First-principles data

[PBEsol] SnSi4O9 [C2]: lowest optical phonon at the zone centre (negative if imaginary) = 72.56 cm⁻¹, mean electronic relative permittivity = 3.576, long-wavelength refractive index (mean over directions) = 1.891
[GAM] ordered Cd0.25Hg0.75Se0.5Te0.5 [Cmm2] (remark: without LO-TO splitting): top optical phonon = 140 cm⁻¹
[r²SCAN] zinc silicate-III: volume = 12.4 Å³ per atom [measured: Zn2SiO4 (R-3): volume = 12.42 Å³/atom (diffraction)]
[LDA] Sc3C2 [R-3c]: volume = 14.4 Å³ per atom
[PBEsol] Nb2CoIr3 [C2/m] (remark: doubtful: the cell and its end members may not have kept one structure): energy of mixing from NbCo2 and NbIr2 in the Fd-3m structure = -71.74 meV/atom
[LMBJ] NbRhGe [F-43m]: calculated smallest direct gap = 0.980 eV
[HSE06] BaScSi [P4/nmm]: calculated band gap = 0.00 eV
[PET-OMAD-S (machine-learned potential)] AlAgCu4 [F-43m]: bulk modulus = 132 GPa
[PET-MAD-S 1.6 (machine-learned potential)] SrS (strontium sulfide) [R3m]: mean lattice thermal conductivity at 300 K = 6.359 W/(m K), lattice thermal conductivity across the c axis at 300 K = 6.286 W/(m K), lattice thermal conductivity along the c axis at 300 K = 6.504 W/(m K), mean lattice thermal conductivity at 300 K with a single isotope of each element = 6.396 W/(m K)
[MACE-MPA-0 (machine-learned potential)] LaPdZn2Al [Imm2]: shear modulus (Hill average) = 21.33 GPa, Young's modulus (Hill average) = 57.76 GPa, Poisson's ratio (Hill average) = 0.354, longitudinal speed of sound in a polycrystal = 3.754 km/s, transverse speed of sound in a polycrystal = 1.786 km/s, elastic Debye temperature = 220.3 K
[PET-OMat-S+D3(BJ) (machine-learned potential)] In2GaN3 [P-3m1], -2% biaxial strain in the (0001) plane: volume = 11.3 Å³ per atom
[PBEsol+D3(BJ)] Lu2Si2O7 [C2/m], +1.5% biaxial strain in the (100) plane: energy relative to the unstrained cell = 3.258 meV/atom, mean in-plane stress, positive in tension = 2.820 GPa
[PBEsol] SrPbCl4 [P4/mmm] (remark: doubtful: two programs disagree under PBEsol): birefringence (extraordinary less ordinary index) = -0.035
[r²SCAN] RbAsH2 [Imm2]: mean electron mass = 0.32 electron masses
[PET-OMat-S+D3(BJ) (machine-learned potential)] GaSbSSe3 [P1]: shear modulus (Hill average) = 16.79 GPa, Young's modulus (Hill average) = 39.91 GPa, Poisson's ratio (Hill average) = 0.189, longitudinal speed of sound in a polycrystal = 3.026 km/s, transverse speed of sound in a polycrystal = 1.875 km/s, elastic Debye temperature = 206.0 K
[mBEEF] MgCd2Zn3Te6 [P3m1]: volume = 31.8 Å³ per atom